Compound; Symmetry; Case; measured; Theory; Mean atomic volume [Å3/atom]
BaIn2Ga2; I4/mmm, #139; at 4 GPa; -; r²SCAN+SOC; 24.1
PdPt2Bi2; R-3m; +2% biaxial strain in the (0001) plane; -; r²SCAN+SOC; 21.7
In5PSb4; R3m; +3% biaxial strain in the (0001) plane; -; GGA-PBEsol; 34.1
Mg5PdIn; P4/mmm; -; -; PBEsol+SOC; 20.9
tin(II) selenide; R-3m, #166; -; SnSe (Fm-3m): volume 27.27 Å³/atom (diffraction); LDA; 26.6
GaAl3N2P2; P3m1, #156; -; -; GGA-PBEsol; 15.3
B8 beryllium telluride; -; -; -; vdW-DF-cx; 19.2
MgPtPdAl; F-43m, #216; -; -; GGA-PBEsol; 14.7